Simulation summary

At the r²SCANh level, rhombohedral Li2Na2TeSe in #160 shows a theoretical width of the largest electronic gap close to E_F of 3.279 eV and a theoretical E_LUMO − E_HOMO of 3.279 eV. According to HSE06@PBE, an O-for-S substitution (site 3 of 3) in monoclinic ZrHfSe3S3 in #6 (1/12 substitution) has a theoretical width of the largest electronic gap close to E_F of 0.883 eV and a theoretical E_LUMO − E_HOMO of 0.883 eV. According to DFT (PBEsol), orthorhombic ZnNa2S2 in #72 has a theoretical width of the largest electronic gap close to E_F of 2.403 eV and a theoretical E_LUMO − E_HOMO of 2.403 eV. At the HSE06+D3(BJ)-ATM level, a neutral Zn-on-Ge antisite (site 2 of 2) in MgZnGe4O10 in Amm2 (48-atom cell) shows a theoretical width of the largest electronic gap close to E_F of 2.851 eV, a theoretical E_LUMO − E_HOMO of 0.249 eV, a total spin moment per cell of 2 μB and a largest atomic spin magnetic moment of 0.388 μB. According to HSE06@PBE, MgZnO2 in R3m has a theoretical width of the largest electronic gap close to E_F of 3.350 eV and a theoretical E_LUMO − E_HOMO of 3.350 eV. When Mg0.5Zn0.5O (alloy) is measured, the band gap is 4.5 eV (film). According to HSEsol, an In-for-Cd substitution (site 2 of 3) in trigonal ZnCdTe2 in #156 (16.7% In-doped) (remark: doubtful: the moment doesn't fit the electron count, so bands are partly filled on this k-mesh) has a theoretical width of the largest electronic gap close to E_F of 0.438 eV, a theoretical E_LUMO − E_HOMO of 0.000 eV, a total spin moment per cell of 0.556 μB and a largest atomic spin magnetic moment of 0.143 μB. At the DFT (PBE) level, an As-for-P substitution in zincblende AlP (1/27 substitution) shows a theoretical width of the largest electronic gap close to E_F of 1.614 eV and a theoretical E_LUMO − E_HOMO of 1.614 eV. Measurements on undoped AlP (F-43m) find a band gap of 2.45 eV (300 K, indirect). According to DFT (PBE), a neutral Na vacancy in NaBiSeTe in R3m (28-atom cell) has a theoretical width of the largest electronic gap close to E_F of 1.170 eV and a theoretical E_LUMO − E_HOMO of 0.000 eV. At the GFN1-xTB (tight binding) level, rhombohedral Ge5Si7 in #146 shows a theoretical width of the largest electronic gap close to E_F of 0.287 eV and a theoretical E_LUMO − E_HOMO of 0.287 eV. According to PBEsol+D3(BJ), α-quartz SiO2 in #154 has a theoretical width of the largest electronic gap close to E_F of 5.862 eV and a theoretical E_LUMO − E_HOMO of 5.862 eV. As measured, it has a band gap of 9.0 eV (quartz, approximate). At the HSE06 hybrid DFT level, a neutral In vacancy in rhombohedral AlIn3Mg2O8 in #166 (supercell size: 28 atoms) shows a theoretical width of the largest electronic gap close to E_F of 2.293 eV, a theoretical E_LUMO − E_HOMO of 0.000 eV, a total spin moment per cell of 3 μB and a largest atomic spin magnetic moment of 0.476 μB. According to HSE06@PBE, a neutral Cd-on-Zn antisite in trigonal ZnHgCd2S4 in #156 (supercell size: 32 atoms) has a theoretical width of the largest electronic gap close to E_F of 1.557 eV and a theoretical E_LUMO − E_HOMO of 1.557 eV. At the HSE06 hybrid DFT level, the neutral S self-interstitial in rhombohedral LiSbTi2S6 in #146 (supercell size: 30 atoms) shows a theoretical width of the largest electronic gap close to E_F of 0.848 eV and a theoretical E_LUMO − E_HOMO of 0.848 eV. According to DFT (PBEsol), monoclinic Ti3Se2O4 in #5 has a theoretical width of the largest electronic gap close to E_F of 1.353 eV and a theoretical E_LUMO − E_HOMO of 1.353 eV. According to DFT-LDA, trigonal ZnCdSSe in #156 (ε_biaxial = -1.5%, strain plane (0001) in the ordered-cell basis) has a theoretical width of the largest electronic gap close to E_F of 0.460 eV and a theoretical E_LUMO − E_HOMO of 0.460 eV. In experiments on Cd0.5Zn0.5S0.5Se0.5 (wurtzite, P63mc), the band gap is 2.45 eV (film, 300 K, optical transmission). At the HSE06@PBE level, the neutral Ge self-interstitial in quartz-type GeO2 (supercell size: 27 atoms) shows a theoretical width of the largest electronic gap close to E_F of 2.693 eV and a theoretical E_LUMO − E_HOMO of 2.693 eV. Experiment gives undoped GeO2 (hexagonal, quartz type, P3121) a band gap of 6.6 eV. At the r2SCAN meta-GGA level, a neutral Al-on-In antisite in tetragonal AlInN2 in #122 (supercell size: 32 atoms) shows a theoretical width of the largest electronic gap close to E_F of 1.946 eV and a theoretical E_LUMO − E_HOMO of 1.946 eV. Experiment gives Al0.5In0.5N (alloy, wurtzite, P63mc) an optical gap of 2.56 eV (film, sputtered on sapphire, degenerate n-type 10^20-10^21 cm-3, Burstein-Moss shifted). According to PW91, tetragonal Bi2O2S in #139 has a theoretical width of the largest electronic gap close to E_F of 0.866 eV and a theoretical E_LUMO − E_HOMO of 0.866 eV. At the r²SCAN0 level, a neutral Mn-on-Zn antisite in tetragonal spinel Mn2ZnO4 (supercell size: 28 atoms) (remark: not the ground state) shows a theoretical width of the largest electronic gap close to E_F of 3.486 eV, a theoretical E_LUMO − E_HOMO of 3.486 eV, a total spin moment per cell of 37 μB and a largest atomic spin magnetic moment of 4.535 μB. When Mn2ZnO4 (spinel, I41/amd) is measured, the band gap is 1.7 eV (p-type). According to HSE06 hybrid DFT, a neutral Si vacancy (site 2 of 2) in orthorhombic SiP2 in #55 (supercell size: 48 atoms) (remark: doubtful: the moment doesn't fit the electron count, so bands are partly filled on this k-mesh) has a theoretical width of the largest electronic gap close to E_F of 0.511 eV, a theoretical E_LUMO − E_HOMO of 0.000 eV, a total spin moment per cell of 1 μB and a largest atomic spin magnetic moment of 0.131 μB. Experimentally, undoped SiP2 (Pbam) has an optical gap of 1.89 eV (300 K, optical absorption). According to DFT (PBE), a Pb-for-Al substitution in α-AlLiO2 (-0.75% equibiaxial strain in (0001) ∥ cubic {111}, replacing 1 in every 7) has a theoretical width of the largest electronic gap close to E_F of 3.128 eV and a theoretical E_LUMO − E_HOMO of 0.115 eV. At the PBE0 level, a neutral Ge-on-Sn antisite (site 2 of 2) in Sn3GeO8 in Immm (24-atom cell) shows a theoretical width of the largest electronic gap close to E_F of 3.158 eV and a theoretical E_LUMO − E_HOMO of 3.158 eV. According to revPBE, inverse spinel SnCd2O4 in #74 has a theoretical width of the largest electronic gap close to E_F of 0.370 eV and a theoretical E_LUMO − E_HOMO of 0.370 eV. According to DFT-LDA, Ga4SeS3 in Imm2 has a theoretical width of the largest electronic gap close to E_F of 1.123 eV and a theoretical E_LUMO − E_HOMO of 1.123 eV.